InGa3Al2N6 (Cm, monoclinic) by PET-MAD-S 1.6 (machine-learned potential) → formation energy -0.87 eV/atom
Hf2ZrMoN4 (P-6m2, hexagonal), P-6m2 atomic arrangement with 0% mixed pairs by PBE (remark: doubtful: it includes the strain energy of another functional's geometry) → formation energy -1.19 eV/atom
MnFe3Ni12 (P4/mmm, tetragonal) by r²SCAN (remark: doubtful: it includes the strain energy of another functional's geometry) → formation energy -0.15 eV/atom
CdSn5O6 (Cmm2, orthorhombic) by r²SCAN (remark: doubtful: it includes the strain energy of another functional's geometry) → formation energy -1.29 eV/atom
IrCoGe2 (P2_1, monoclinic) by r²SCAN → formation energy -0.08 eV/atom
rock-salt yttrium monoantimonide (Fm-3m, cubic) by PBEsol → formation energy -1.20 eV/atom; vs observed: formation enthalpy = -249.3 kJ/mol, or -1.292 eV/atom (powder, high-temperature direct synthesis calorimetry)
GaAl2P3 (I-4m2, tetragonal) by PBE → formation energy -0.56 eV/atom
AgNaS (Cmcm, orthorhombic) by AM05 → formation energy -0.56 eV/atom
MgAlSi (P4/nmm, tetragonal) by WC → formation energy -0.05 eV/atom
LaAlO3 (lanthanum aluminium oxide) (Imma, orthorhombic) by PBE → formation energy -3.32 eV/atom; vs observed: La2Al2O6 (R-3c): formation enthalpy = -3588 kJ/mol (298 K)
YTaBr7F (P1, triclinic) by optB88-vdW → formation energy -1.95 eV/atom
CoPt4Ni3 (P4mm, tetragonal) by PBE → formation energy -0.05 eV/atom
VZrRuN3 (P-6) by PET-OMat-S (machine-learned potential) → formation energy -0.41 eV/atom
ordered Sn0.2Si0.8C (R3m, rhombohedral) by PET-MAD-S 1.6 (machine-learned potential) → formation energy -0.01 eV/atom
Ba3Nb2SnO9 (Cmmm, orthorhombic) by SevenNet-l3i5 (machine-learned potential) → formation energy -2.56 eV/atom
Rb2CdSeSO6 (R-3m, rhombohedral), R-3m atomic arrangement with 100% mixed pairs by LDA (remark: doubtful: it includes the strain energy of another functional's geometry) → formation energy -1.57 eV/atom
InP (indium monophosphide) (I4/mcm, tetragonal) by PET-OMat-S (machine-learned potential) → formation energy 0.25 eV/atom; vs observed: InP (F-43m): formation enthalpy = -22 kcal/mol, or -0.477 eV/atom
ordered MgSe0.5Te0.5 (Pmn2_1, orthorhombic) by PBEsol → formation energy -1.01 eV/atom
Mg14ZrSn (Amm2, orthorhombic) by PBE → formation energy -0.03 eV/atom
AgLiTaNbO6 (R3) by PBE (remark: doubtful: it includes the strain energy of another functional's geometry) → formation energy -2.23 eV/atom
BiAlSe3 (R-3c, rhombohedral) by PET-MAD-S 1.6 (machine-learned potential) → formation energy -0.47 eV/atom
ScYGaN3 (C2/c, monoclinic) by PBE → formation energy -1.07 eV/atom
ordered WGe0.5Si0.5 (P-6m2, hexagonal) by PBEsol → formation energy 0.00 eV/atom
PtPd3Ge2Si2 (Amm2) by PBE → formation energy -0.44 eV/atom
ordered Mg0.25Cd0.5Hg0.25S (P1, triclinic), P1 atomic arrangement with 67% mixed pairs by PBEsol → formation energy -0.70 eV/atom
ordered TiCl1.5Br1.5 (Pm, monoclinic) by PET-OMat-S (machine-learned potential) (remark: doubtful: it includes the strain energy of another functional's geometry) → formation energy -1.61 eV/atom
CoCu2Al3 (Fmm2, orthorhombic) by PBEsol → formation energy -0.11 eV/atom
LiScNiF6 (P321, trigonal) by PBE+U → formation energy -3.38 eV/atom
tetragonal Be12Ti by TPSS (remark: doubtful: it includes the strain energy of another functional's geometry) → formation energy -0.15 eV/atom
In2Ga2PAs3 (Pm) by SCAN (remark: doubtful: it includes the strain energy of another functional's geometry) → formation energy -0.33 eV/atom
Pb2HfTiO6 (P4/mmm) by PBEsol → formation energy -2.44 eV/atom
PtNi3Ge2Si2 (Pm, monoclinic) by PBEsol (remark: doubtful: it includes the strain energy of another functional's geometry) → formation energy -0.47 eV/atom